* GaAlNP (Pm), O substituting for N (next to 3 Al and 1 Ga), 1 in 8: MACE-MPA-0 (machine-learned potential) substitutional energy -2.70 eV
* monoclinic ordered In$_{0.5}$Ga$_{0.5}$AlO$_{3}$ (Cm), neutral H interstitial, 30-atom host supercell, chemical potentials taken from the elemental phases: r2SCAN (remark: doubtful: it includes the strain energy of another functional's geometry) defect formation energy 1.73 eV
* Al$_3$As$_2$Sb (Imm2, orthorhombic), (010) surface, 6.2 Å film: PBEsol WF 4.90 eV
* Mo$_2$CuAl$_5$ (P4/mmm, tetragonal), neutral aluminum vacancy (next to 6 Al, 2 Cu and 4 Mo), 32-atom cell, from the pure elements: PW91 (remark: doubtful: it includes the strain energy of another functional's geometry) defect formation energy 2.82 eV
* Ru$_2$B$_3$ (P6$_3$/mmc, hexagonal), carbon atom occupying a boron lattice site (3-fold site), 16.7% C: r2SCAN a-axis lattice constant 2.828 Å, unit-cell parameter c 13.63 Å, mean distance between the dopant and its 3 nearest neighbours 1.638 Å, relative change in mean atomic volume 0.788 %
* B2 cobalt aluminide (Pm$\bar{3}$m, cubic), neutral cobalt vacancy, 32-atom cell: PBEsol density of states within about 0.4 eV of the Fermi energy 0.454 states/eV per atom
* TiPtSe$_4$ (P$\bar{3}$m1, trigonal), neutral platinum vacancy, 24-atom cell, from the pure elements: optB88-vdW defect formation energy 3.08 eV
* Sn2GeSi5 (Cmm2), neutral Sn vacancy, 32-atom cell, from the pure elements: PBEsol defect formation energy 2.19 eV
* CrFe$_2$ (Fmmm, orthorhombic), (001) surface, 5.9 Å film: PBEsol (remark: not the ground state) surface energy 2.95 J m-2
* Hg$_2$P$_3$Cl (C2/c, monoclinic): PBEsol shortest nearest-neighbor distance 2.195 Å
* Ga$_2$Al$_4$P$_3$Sb$_3$ (Pm, monoclinic): PET-OMat-S (machine-learned potential) shear sound speed (polycrystalline) 2.939 km s⁻¹, Debye temperature from elastic constants 331.6 K
* MnCr$_2$S$_4$ (manganese thiochromite) (I4$_1$/amd, tetragonal), indium atom occupying a manganese lattice site, 1 in 4: PBE (remark: doubtful: the moment doesn't fit the electron count, so bands are partly filled on this k-mesh) total spin moment per cell 9.112 μ_B, max. atomic spin moment m$_s$ 4.039 μ_B
* W$_2$Mo$_2$SSe$_7$ (Cm, monoclinic), neutral sulfur on the selenium site (site 5 of 7), 24-atom cell: PBE+D3(BJ) average outward displacement of the defect's nearest neighbors -0.024 Å, maximum host-atom displacement 0.024 Å
* RuCuAl$_2$ (P4/mmm, tetragonal), cadmium atom occupying an aluminum lattice site, 1 in 16: PET-OMat-S (machine-learned potential) substitutional energy 1.73 eV
* Sn$_2$GeSi (P3m1, trigonal): SevenNet-l3i5 (machine-learned potential) volume 28.3 A^3/atom
* Ga2NAs (R3m): PBE+D3 (remark: doubtful: it includes the strain energy of another functional's geometry) formation energy -0.10 eV per atom
* 15R-zinc sulphide: PET-MAD-S 1.6 (machine-learned potential) volume 19.6 A^3/atom; vs experimental value: volume = 19.85 Å³/atom (15-layer polytype, diffraction)
* NaGeNO (Pca2$_1$, orthorhombic), (100) surface, 14.0 Å film: MACE-MPA-0+D3(BJ) (machine-learned potential) surface energy 1.22 J m-2
* Li$_2$TaNbO$_6$ (R3, rhombohedral), cadmium atom occupying a lithium lattice site (site 1 of 2), 1 in 8: PBE a-axis lattice constant 5.264 Å, unit-cell parameter c 13.95 Å, mean distance between the dopant and its 6 nearest neighbours 2.361 Å, relative change in mean atomic volume 2.974 %
* Ga$_5$As$_3$Sb$_2$ (C2, monoclinic), (100) surface, 4.7 Å film: PBE WF 4.10 eV
* GeSi$_2$N$_4$ (P2$_1$/m, monoclinic), neutral nitrogen vacancy (site 3 of 4), 28-atom cell, from the pure elements: PET-OMat-S (machine-learned potential) defect formation energy 4.76 eV
* Cd3Br2Cl4 (P-1): PBE+D3(BJ) B$_0$ 19 GPa
* rocksalt rubidium bromide (Fm$\bar{3}$m, cubic), (110) surface, 9.7 Å film: PBEsol EA 1.69 eV
* Ta (Im-3m), neutral C interstitial, 32-atom cell, from the pure elements: MACE-MPA-0 (machine-learned potential) defect formation energy -1.18 eV